Calculated properties

DFT (r2SCAN) run on SrSeO4 in Cmce, No. 64 finished: r2SCAN E_g w/o SOC = 4.61 eV
DFT (r2SCAN) run on Ba2SiSe4 in P2_1/m, No. 11 finished: r2SCAN E_g w/o SOC = 2.81 eV
DFT (r2SCAN) run on BaCuSi2P3 in P2_1/m, No. 11 finished: r2SCAN E_g w/o SOC = 0.76 eV
DFT (r2SCAN) run on K2Cu2HfS4 in C2/m, No. 12 finished: r2SCAN E_g w/o SOC = 0.28 eV
DFT (r2SCAN) run on KAsH2 in Pmmn finished: r2SCAN E_g w/o SOC = 2.14 eV
DFT (r2SCAN) run on KLiTiSe3 in C2/c, No. 15 finished: r2SCAN E_g w/o SOC = 0.89 eV
DFT (r2SCAN) run on HgHfGeO5 in C2/c, No. 15 finished: r2SCAN E_g w/o SOC = 2.42 eV
DFT (r2SCAN) run on α-Ga2O3 finished: r2SCAN E_g w/o SOC = 3.55 eV [experiment: band gap 5.1 eV (α, corundum)]
DFT (r2SCAN) run on Ba4GeSiS8 in Pmc2_1, No. 26 finished: r2SCAN E_g w/o SOC = 2.95 eV
DFT (r2SCAN) run on anti-bixbyite Be3N2 finished: r2SCAN E_g w/o SOC = 3.99 eV [experiment: Be3N2 (Ia-3): band gap 3.8 eV (film, ellipsometry)]
DFT (r2SCAN) run on Rb2Cd2Si2O7 in P-31m, No. 162 finished: r2SCAN E_g w/o SOC = 3.20 eV
DFT (r2SCAN) run on Rb4AsCl in I4_1/amd, No. 141 finished: r2SCAN E_g w/o SOC = 0.30 eV
DFT (r2SCAN) run on C8H8Br2N2O3 in Cc finished: r2SCAN E_g w/o SOC = 2.69 eV
DFT (r2SCAN) run on Ba2SiAs2 in P2_1/c, No. 14 finished: r2SCAN E_g w/o SOC = 0.57 eV
DFT (r2SCAN) run on C8H12O2 in P-1, No. 2 finished: r2SCAN E_g w/o SOC = 5.47 eV
DFT (r2SCAN) run on LBO (LiB3O5) finished: r2SCAN E_g w/o SOC = 7.17 eV [experiment: band gap 7.78 eV (298 K, direct)]